Simulation summary

When α-potassium bifluoride (uniaxially strained by +1.5% along [110]) is calculated with MACE-MPA-0+D3(BJ) (machine-learned potential), the volume is 14 Å³ per atom. Measurements on unstrained KHF2 (I4/mcm) find a volume of 13.68 Å³/atom (diffraction).